Benchmark for TbAl2Si2 (P-3m1)

### Lattice constant c
| source | value | notes |
|---|---|---|
| GGA-PBEsol | 6.553 Å | calculated |
| experiment | 6.596 Å | diffraction |

### Volume
| source | value | notes |
|---|---|---|
| vdW-DF-cx | 19.84 Å³/atom | calculated |
| SevenNet-l3i5 (machine-learned potential) | 20.26 Å³/atom | calculated |
| GGA-PBEsol | 19.6 Å³/atom | calculated |
| r²SCAN | 20.04 Å³/atom | calculated |
| experiment | 20.00 Å³/atom | diffraction |

### Lattice constant a
| source | value | notes |
|---|---|---|
| GGA-PBEsol | 4.155 Å | calculated |
| experiment | 4.184 Å | powder, X-ray diffraction |